Calculated properties

PbCd3Te4 (space group R3m) was studied in PBE, where its electron effective mass equals 0.16 m_e.
Cd3P2 (space group Pn-3m) was studied in r2SCAN, where its volume equals 23.8 Å³/atom. Measurements on Cd3P2 (Pn-3m) find a volume of 22.25 Å³/atom (diffraction).